According to DFT-PBE, orthorhombic Ni<sub>2</sub>PbAs (space group Pnma, #62) has a heat of formation of -0.06 eV per atom. At the DFT-PBE level, SnO2 (space group C2/m) shows a heat of formation of -1.50 eV per atom. As measured, SnO2 (rutile, P42/mnm) has a formation enthalpy of -138.8 kcal/mol. At the DFT (r2SCAN) level, a sheet of VNbS4 (remark: doubtful: it includes the strain energy of another functional's geometry) shows a heat of formation of -1.07 eV per atom. At the DFT (LDA) level, orthorhombic Sn<sub>3</sub>SSe<sub>2</sub> (space group Immm, #71) (remark: doubtful: it includes the strain energy of another functional's geometry) shows a heat of formation of -0.46 eV per atom. At the DFT-PBEsol level, orthorhombic Sn<sub>3</sub>SiSe<sub>8</sub> (space group Pmmm, #47) (remark: doubtful: it includes the strain energy of another functional's geometry) shows a heat of formation of -0.10 eV per atom. According to BLYP, ScLaBiFeO6 (space group R3) (remark: doubtful: it includes the strain energy of another functional's geometry) has a heat of formation of -2.43 eV per atom. According to DFT-PBEsol, monoclinic ZrTaWSi<sub>6</sub> (space group P2, #3) has a heat of formation of -0.54 eV per atom. According to DFT (LDA), gamma-Li3AsO4 (space group Pnma) has a heat of formation of -2.09 eV per atom. As measured, Li3AsO4 (Pmn21) has a formation enthalpy of -1702 kJ/mol, or -2.205 eV/atom (298 K, Barin's thermochemical tables). At the r²SCAN+rVV10 level, rhombohedral silver antimony telluride (remark: doubtful: it includes the strain energy of another functional's geometry) shows a heat of formation of -0.10 eV per atom. Experimentally, AgSbTe2 (Fm-3m) has a formation enthalpy of -44.5 kJ/mol (298 K, EMF). At the DFT-PBE level, In2GaAl2P5 (space group Cm) shows a heat of formation of -0.41 eV per atom. At the DFT-PBEsol level, monoclinic PtPdGeSi (space group Pm, #6) shows a heat of formation of -0.59 eV per atom. According to DFT (LDA), monoclinic RuNiGeSi (space group Pm, #6) (remark: doubtful: it includes the strain energy of another functional's geometry) has a heat of formation of -0.44 eV per atom.